Simulation summary

At the DFT (PBEsol) level, CMg2Mo3 (P4132) shows a theoretical Eg of 0.00 eV.

According to DD-r²SCANH with spin-orbit coupling, Cd3Se2Br2 (P-4m2) has a theoretical Eg of 2.83 eV.

At the an optimally tuned hybrid with spin-orbit coupling level, BRbS2 (R3m) shows a theoretical Eg of 5.24 eV.

According to HSE06 hybrid DFT, copper germanium sulfide (Imm2) (spin polarisation off) has a theoretical Eg of 0.75 eV. Measurements on Cu2GeS3 (Cc) find a band gap of 1.59 eV (exciton photoluminescence).